GeSiO4 (P63, hexagonal) | HSE06@PBE | theoretical band gap: 6.3 eV
GeSi6C6Sn (R3m), -1% uniaxial strain along [11-20] | GFN1-xTB (tight binding) | density of states within about 0.4 eV of the Fermi level: 0.091 states/eV per atom
IrAg (Cmmm) | PBEsol | formation energy: 0.4 eV per atom
wurtzite AlSb (P63mc), -2.25% uniaxial strain along [0001] | revPBE+D3(BJ) (remark: without LO-TO splitting) | highest zone-center phonon: 343 cm⁻¹; vs observed: unstrained AlSb (F-43m): highest zone-centre phonon 319 cm⁻¹ (infrared reststrahlen reflectivity)
Ba3CaBr8 (Pm-3m, cubic) | HSE06@PBE | theoretical band gap: 4.9 eV
HfZr3O8 (Pmm2), -1.6% uniaxial strain along [010] | MACE-MPA-0 (machine-learned potential) | energy relative to the unstrained cell: 1.560 meV/atom | uniaxial stress, positive in tension: -2.710 GPa
PtReSe4 (P3m1, trigonal) | PET-OMat-S (machine-learned potential) (remark: doubtful: it includes the strain energy of another functional's geometry) | formation energy: -0.2 eV per atom
C54-TiSi2, +2.4% uniaxial strain parallel to [010] | PBE | volume: 14 Å³ per atom; vs observed: unstrained TiSi2 (Fddd): volume 14.14 Å³/atom (diffraction)
YInAlN3 (P3m1, trigonal) | r2SCAN (remark: without LO-TO splitting) | highest zone-center phonon: 649 cm⁻¹
SrVO3 (Pm-3m, cubic), cell parameters taken from SrMoO3 | revTPSS | magnetic moment: 0.2 μB per atom
CsSnBrI2 perovskite (P4/mmm) | PBEsol | shear modulus (Hill average): 8.88 GPa | Young's modulus (Hill average): 23.13 GPa | elastic constant C11: 46.35 GPa | elastic constant C12: 4.21 GPa | elastic constant C13: 6.14 GPa | elastic constant C33: 49.66 GPa
Sr3Fe2O5Cl2 (I4/mmm, tetragonal), cell parameters taken from Sr3Fe2O5Br2 | PBE+D3(BJ) | density of states within about 0.4 eV of the Fermi level: 0.336 states/eV per atom | spin polarisation near the Fermi level: -27.84 % | largest spin moment on one atom: 3.309 μB; vs observed: Sr3Fe2O5Cl2 (I4/mmm): ordered moment 4.4 μB (for Fe, at a low temperature, by neutron diffraction, on a powder)
cubic perovskite KSnI3, pressurized to 2 GPa | r2SCAN | lattice constant a: 6.015 Å | density: 4.110 g/cm³ | mean distance to the nearest neighbour: 3.256 Å | shortest distance from I to its first shell of neighbours: 3.007 Å | longest distance from I to its first shell of neighbours: 3.007 Å | change in volume: -9.461 %
TaWP2Cl2 (P-6m2, hexagonal) | PBE+D3(BJ) | density: 7.951 g/cm³ | mean distance to the nearest neighbour: 2.554 Å | lattice constant a: 2.998 Å | lattice constant c: 13.35 Å | mean distance from the Ta site to its 6 nearest neighbours: 2.584 Å
YSc4Al2N7 (I4mm), -2.4% biaxial strain in the (100) plane | SevenNet-l3i5 (machine-learned potential) | energy relative to the unstrained cell: 15.77 meV/atom | mean in-plane stress, positive in tension: -9.847 GPa
SnHgSeTe (Pm, monoclinic), biaxially strained by -0.8% in the (100) plane | vdW-DF (remark: doubtful: the k-mesh, or the interpolation on it, may be too coarse) | density of states within about 0.2 eV of the Fermi level: 0.351 states/eV per atom